Simulation summary

Co₅Ti [#216], +1.5% (001) biaxial strain | MACE-MPA-0 (machine-learned potential) | volume 12.1 Å³ per atom
NaUO4 [R-3m] | GGA-PBEsol | density of states within about 0.2 eV of the Fermi level 0.393 states/eV per atom
SrAgTeCl [P4/nmm] | HSE | calculated smallest direct gap 2.262 eV | hole mass (harmonic mean over directions) 0.535 m_e
BaPd₂Sb₂Zr [#164] | MACE-MPA-0 (machine-learned potential) | lowest optical phonon at the zone centre (negative if imaginary) 64.46 cm⁻¹
C14H14N4O6 [P-1] | PET-OMat-S+D3(BJ) (machine-learned potential) | volume 8.8 Å³ per atom; vs experimental value: volume 9.08 Å³/atom (100 K, diffraction)
AsCCuS [#160] | GGA-PBEsol | electron effective mass 0.78 electron masses
FeTe (iron monotelluride) [#194] | SevenNet-0 (machine-learned potential) | volume 18.3 Å³ per atom; vs experimental value: volume 17.67 Å³/atom (diffraction)
CaCdO₆SZn [#146] | GGA-PBEsol | formation energy -1.50 eV per atom
Cl₄F₂SnTl₂ [#12] | rev-vdW-DF2 | hole mass (harmonic mean over directions) 0.793 m_e
AlCOY [#166], uniaxially strained by -1.6% along [11-20] | r²SCAN | hole mass (harmonic mean over directions) 0.428 m_e | energy relative to the unstrained cell 3.139 meV/atom | uniaxial stress, positive in tension -4.544 GPa
CuHgSSe [#156] | r²SCAN | density of states within about 0.2 eV of the Fermi level 0.534 states/eV per atom
FeIn [#191], spin-parallel state | GGA-PBEsol | volume 17.4 Å³ per atom
ZnZrF₆ (zinc fluorozirconate) [#166], with the lattice vectors of CdZrF₆ | GGA-PBEsol | elastic Debye temperature 284.0 K
TiSiO4 [Cmmm] | CHGNet 0.3.0 (machine-learned potential) | volume 9.3 Å³ per atom
GeNiRuSi [#4] | GGA-PBEsol (remark: doubtful: the average over energy may be far from the value at the Fermi level itself, and can even change the other way) | density of states within about 0.2 eV of the Fermi level 0.217 states/eV per atom
NbSe₄Zr [#10], uniaxially strained by +3% along [001] | HSE | calculated band gap 0.00 eV
ordered LiCd₀.₅Mg₀.₅ [#216] | GGA-PBEsol | elastic constant C44 31.68 GPa | Poisson's ratio (Hill average) 0.281
MgMoSe4 [P2/c] | GGA-PBEsol | density of states within about 0.4 eV of the Fermi level 0.467 states/eV per atom
CoNi₂Pt₃Ta₃ [#44] | MACE-MPA-0 (machine-learned potential) | lowest optical phonon at the zone centre (negative if imaginary) -92.57 cm⁻¹
Ag₂F₃ [#123] | PET-MAD-S 1.6 (machine-learned potential) | volume 17.4 Å³ per atom
Sc4Ag2AuAl [R-3m] | GGA-PBEsol | lowest optical phonon at the zone centre (negative if imaginary) 47.10 cm⁻¹
FeB-type titanium monosilicide [#62], strained +4.5% in shear between [010] and [001] | r2SCAN+D3(BJ)-ATM | density of states within about 0.2 eV of the Fermi level 0.279 states/eV per atom | energy relative to the unstrained cell 9.495 meV/atom | shear stress 4.616 GPa
Ba₂O₅Sc₂ [#14] | r²SCAN | density 3.740 g/cm³ | mean distance to the nearest neighbour 2.103 Å | lattice constant a 9.055 Å | lattice constant b 7.269 Å | lattice constant c 6.246 Å | β of the conventional cell 106.2 °
BaEr2CuO5 [Immm] | r²SCAN | volume 13.5 Å³ per atom; vs experimental value: BaEr2CuO5 (Pnma): volume 13.53 Å³/atom (diffraction)